First-principles data

compound, space group, system, functional, remark, result, experimental value
RhMo2Nb2Ta, #107, at a pressure of 8 GPa, r2SCAN meta-GGA, without LO-TO splitting, highest optical phonon frequency at Γ 275 cm⁻¹, -
Cu3ZnO4, #25, -, PBEsol+SOC, -, net magnetic moment μ 0.00 Bohr magnetons per atom, -
Al3Ru4Ti, #139, -, rVV10, -, density of states within about 0.2 eV of the Fermi energy 0.788 states/eV per atom, -
Nb2Sc5O12, #12, -, BEEF-vdW, -, density of states within about 0.4 eV of the Fermi energy 0.070 states/eV per atom, -
gamma-gallium selenide, #160, -, HISS, -, calculated VBM–CBM gap 2.28 eV, band gap 2.0 eV
marcasite-type RuAs2, Pnnm, -, r2SCAN meta-GGA, -, "lowest zone-centre optic mode frequency (negative when imaginary) 134.1 cm⁻¹; κ_l,avg (300 K) 34.37 W/(m K); average κ_L at 300 K (isotopically pure) 37.52 W/(m K)", "thermal conductivity 16 W/(m K) (polycrystal, 295 K, laser flash)"
K2TeCl4I2, #87, -, DFT (PBEsol), -, m_e* 0.60 m_0, -
BaNaOH, #129, -, DFT-LDA, doubtful: it includes the strain energy of another functional's geometry, formation energy per atom -1.51 eV per atom, -
Ba2SeTe, #123, -, N12, -, formation energy per atom -1.74 eV per atom, -
Sn5GeSi3C, #8, under biaxial strain of -4.5% in the (001) plane, r2SCAN meta-GGA, -, average volume per atom 23.6 Å^3/atom, -
Al2Ga3NSb4, #160, -, PET-OMAD-S (machine-learned potential), -, formation energy per atom 0.09 eV per atom, -
ZnCuAgSiSe4, #82, -, HSE06 hybrid DFT, -, calculated VBM–CBM gap 1.44 eV, -
bismuth antimonate, #8, -, DFT (PBEsol), -, θ_D from the mean sound velocity 305.8 K, -
Al5AsSb4, R3m, -, HSE03, -, calculated VBM–CBM gap 0.90 eV, -
Ti3Pt4, I4/mmm, -, DFT (PBEsol), -, formation energy per atom -0.82 eV per atom, -
Nb3MoW2Ru3Ni3, P-1, -, SevenNet-l3i5 (machine-learned potential), doubtful: it relaxed to a cell whose proportions differ from the given one's by over 8%, polycrystalline shear wave velocity 1.679 km/s; θ_D from the mean sound velocity 231.1 K, -